Calculated properties

formula  space group  system  functional  computed energy gap [eV]  measured
KAgGeCl6  F-43m, cubic  -  r2SCANh  2.88  -
MoSiB4  P6/mmm  -  DFT (PBEsol)  0.00  -
InGaAl2SbAs3  Cm, monoclinic  -  DFT-LDA  0.28  -
Al2O3  C2/m, monoclinic  -  HSE06 hybrid DFT  6.53  Al2O3 (α (sapphire), R-3c): band gap 8.8 eV
OsSi4P4  P1  -  r2SCAN+SOC  1.49  -
FePtNi  I4mm, tetragonal  +2.4% biaxial strain in the (110) plane  r2SCAN meta-GGA  0.00  -
Hf2NbV5S12  P1  +3.6% biaxial strain in the (001) plane  DFT (PBEsol)  0.43  -
Bi2Cl2I3Br  P1, triclinic  -  PBE0-1/3  4.24  -
BaSr3Ag4In4  Pm, monoclinic  -  r2SCAN meta-GGA  0.00  -
Ir2RhAl3  Cmmm, orthorhombic  -1% biaxial strain in the (001) plane  HSE06 hybrid DFT  0.00  -
CoAuSn4  P4/mmm, tetragonal  -  HSE03  0.00  -
Zn6SSe4Te  P3m1, trigonal  -  HSE06 hybrid DFT  1.41  -
BeAg2GeS4  I-42m  -  HSE06 hybrid DFT  1.85  -
cubic BP  -  +4.5% shear strain between [001] and [110]  r2SCAN meta-GGA  1.13  unstrained BP (F-43m): band gap 2.0 eV (300 K)
ZnSc2Au  Fm-3m  -  WC  0.00  -
Co4AlInGaGe  Pmm2  -  PBEsol+DMFT  0.00  -